Calculated properties

crystal; symmetry; case; theory; volume [Å³ per atom]; lab value
Ta₃SbSe₁₀; Pm, no. 6; -; PBE; 31.6; -
LaAlO3; Imma; at 8 GPa; SevenNet-0 (machine-learned potential); 10.7; LaAlO3 (Pm-3m) at ambient pressure: volume 11.08 Å³/atom (diffraction)
zirconium tin nitride Zr₅SnN₆; C2/m, no. 12; -; PET-OMat-S (machine-learned potential); 12.8; -
low cristobalite (silicon dioxide); -; -; PBE; 15.2; volume 14.36 Å³/atom (301 K, diffraction)
thallium zinc zirconium sulfide Tl₂ZnZrS₄; C2/m, no. 12; -; PET-MAD-S 1.6 (machine-learned potential); 23.3; -
potassium zinc arsenide KZnAs; F4̄3m, no. 216; -; PBEsol; 25.2; KZnAs (P63/mmc): volume 26.43 Å³/atom (diffraction)
Mg3CdZn2O6; Cm; -1.2% biaxial strain in the (001) plane; PBEsol; 12.4; -
hafnium platinum silicide HfPtSi₂; Pmn2₁, no. 31; -; r²SCAN; 15.4; -
PbHgSSe; Pmm2; at 4.5 GPa; PBE+D3; 23.5; -
zinc lead telluride Zn₃PbTe₄; P6₃mc, no. 186; -; r²SCAN; 32.7; -
Ca₂MgH₄Bi₂O₁₀; P1̄, no. 2; -; PBEsol; 12.2; -
Mg2SSe; P-4m2; -1.6% uniaxial strain along [001]; PBE+D3(BJ); 23.9; -
terbium iron nickel carbide TbFe₃NiC; P6/mmm, no. 191; -; PBE; 12.4; -
NbSTe; F4̄3m, no. 216; -; PBE; 25.4; -
magnesium zinc hafnium oxide MgZnHf₂O₆; R3, no. 146; -; PBEsol; 11.4; -
Ge₂Si; Fm3̄m, no. 225; -; GFN1-xTB (tight binding); 19.7; -